Compound	Symmetry	System	Method	Formation enthalpy [eV/atom]	expt.
Cs4BeP2	#12	-	r²SCAN+rVV10	-0.49	-
Ag2O	#71	-	PBE	-0.02	Ag2O (Pn-3m): formation enthalpy -31 kJ/mol (298 K, Kubaschewski thermochemical tables)
Na4CoO4	#63	-	r²SCAN	-1.44	-
VO	#187	-	r²SCAN+U	-2.09	VO (face-centred cubic, Fm-3m): formation enthalpy -431.8 kJ/mol (298 K)
K3TiS4	#143	-	r²SCAN+rVV10	-1.40	-
ordered Cs0.5Rb0.5SnI3	#225	-	r²SCAN+rVV10	-1.00	-
Hg2AuS2F	C2	-	r²SCAN+D4	-0.58	-
Ba2CeMoO6	#87	-	r²SCAN+U	-3.06	-
HfSi	#221	-	r²SCAN	-0.20	HfSi (Pnma): formation enthalpy -142.26 kJ/mol, or -0.73719 eV/atom
YBeGa	P-6m2	no spin	r²SCAN	-0.48	-
LaPtSn	P63mc	-	r²SCAN	-1.07	-
AgSi2AsS6	C2/c	-	r²SCAN	-0.40	-